compound  symmetry  system  method  result  observed
BaSnTe2  R-3m  -  r²SCAN+rVV10  net magnetic moment 0.0 μB/atom  -
NiBe  Pm-3m  (310) surface  r2SCAN  work function 4.4 eV  -
hexagonal Hf3N2Te  P6_3/mmc  -  r2SCAN  volume 15 Å³/atom  -
rhombohedral NdSb5O12  R-3m  -  r2SCAN  shear modulus 64 GPa; Young's modulus 158 GPa  -
hexagonal MoBeB  P6_3/mmc  (10-12) surface  LDA  surface energy 2.8 J/m2  -
cubic Hf3NbFe4Sn4  P-43m  H_i defect  r2SCAN  change of the cell's net moment with one H atom added -0.97 μB; net moment lost on adding one H atom 0.97 μB  -
monoclinic Ta14W6AsS39  Pm  -  r²SCAN+rVV10  largest atomic moment 0.32 μB; magnetisation 0.00 T; size of the spin polarisation at Fermi level 0.00 %; lead of parallel spins over the best other order -8 meV per magnetic atom  -
Pb2TaS2  P63/mmc  -  vdW-DF3-opt2  net magnetic moment 0.0 μB/atom  -
cubic ordered In0.5Al0.5P  F-43m  -  r²SCAN+rVV10  net magnetic moment 0.0 μB/atom  -
monoclinic Ca2ZnAlO3(PO4)  P2_1  -  r²SCAN+U, scaled to measurement  energy of Mn²⁺'s emission from r2SCAN+U 2.24 eV  -
rhombohedral In2Ti2Nb2N3  R-3m  -  r2SCAN  net magnetic moment 0.0 μB/atom  -
WN2  P6422  (10-10) surface  r2SCAN  surface energy 1.3 J/m2  -
tetragonal TaPt5Si  P4/mmm  -  r2SCAN  bulk modulus 259 GPa  -
hexagonal NaTaW2N4  P6_3/mmc  -  r2SCAN  density 12.29 g/cm³; energy above competing phases -34 meV/atom; cohesive energy 6.35 eV/atom; states at Fermi level 0.07 per eV per atom  -
tetragonal Zn2GeSiAs4  I-4  (110) surface  r²SCAN+rVV10  semilocal electron affinity 4.15 eV; semilocal ionisation energy 5.16 eV  -
orthorhombic BiTaO4  Pbcn  -  r2SCAN  volume 14 Å³/atom  BiTaO4 (Pnna): volume 13.72 Å³/atom (diffraction)